Simulation summary

Zn3GaO4 [I-42m] / HSE06 / electronic DOS in a window of about ±0.4 eV centered on the Fermi energy 0.088 states/eV per atom
In2Al5Sb7 [I-4m2], neutral In vacancy, 28-atom cell / r2SCAN (remark: doubtful) / total magnetization of the cell 0.906 μ_B
Zr4CrZn3 [P4/mmm], (110) surface, 11.6 Å film / HISS (remark: doubtful: it includes the strain energy of another functional's geometry) / surface energy per unit area 1.2 J/m²
Ba2LaRuO6 [#2] / LDA (remark: not the ground state; doubtful: the moment doesn't fit the electron count, so bands are partly filled on this k-mesh) / largest atomic spin magnetic moment 1.855 μ_B; vs observed: ordered moment 1.96 μB (powder, for Ru, neutron diffraction)
Ga6P4AsSb [P3m1] / PBEsol / calculated ε(lowest unoccupied) − ε(highest occupied) 0.000 eV
glaserite-type K3ScV2O8, Va_O^0 (2-fold site), 42-atom cell / AM05 / total magnetization of the cell 2 μ_B / largest atomic spin magnetic moment 1.615 μ_B
BiTaO4 [P-1] / DD-PBE0 / calculated width of the largest electronic gap close to EF 4.227 eV / calculated ε(lowest unoccupied) − ε(highest occupied) 4.227 eV; vs observed: band gap 3.06 eV (powder, UV-vis diffuse reflectance)
YCu3Al2 [P6/mmm], neutral Cu vacancy, 36-atom cell / LDA / electronic DOS in a window of about ±0.4 eV centered on the Fermi energy 0.487 states/eV per atom
La2Cu2P3 [#2] / r2SCAN / lattice constant a 4.098 angstrom / b 7.918 angstrom / c 9.351 angstrom
Ca4PBr5 [#12], (010) facet, 8.3 Å film / r²SCAN+SOC / ionization potential 4.4 eV
Hf2ZrS4Se2 [#1], Sb_Zr, 1 in 4 / r²SCAN+D3(BJ) / lattice constant a 3.689 angstrom / b 6.005 angstrom / c 9.774 angstrom / average distance from the dopant site to its 6 nearest neighbors 2.638 angstrom / ΔV/V (per-atom volumes) 0.664 %
Cr2Ru [#227], Cr_Ru^0, 24-atom cell / HSE06 / electronic DOS in a window of about ±0.4 eV centered on the Fermi energy 0.721 states/eV per atom